ordered InSe0.5S0.5, atomically thin sheet / DFT-HSE06 / calculated Eg: 2.73 eV
m-GaTe / PBE+rVV10L / calculated Eg: 0.73 eV; vs experiment: band gap 1.66 eV (298 K)
omega-phase Zr(0001), film thickness 14.5 Å / DFT-r2SCAN / calculated Eg: 0.00 eV; vs experiment: bulk Zr (ω, P6/mmm): band gap 0 eV (a metal, no gap)
3R-MoS2 (R3m) / DFT (LDA) / calculated Eg: 0.69 eV
Li3AgMg2C4O12 (P1) / HSE06@PBE / calculated Eg: 5.02 eV
ordered Sn0.5Ge0.5Se (Pmc21) / HSE06@PBE / calculated Eg: 1.08 eV
CdSSeZn (P3m1) / PBE0@PBE / calculated Eg: 2.91 eV; vs experiment: Cd0.5Zn0.5S0.5Se0.5 (wurtzite, P63mc): band gap 2.43 eV (film, 300 K, optical transmission)
AlGa2InO6 (R3) / r²SCANh / calculated Eg: 3.90 eV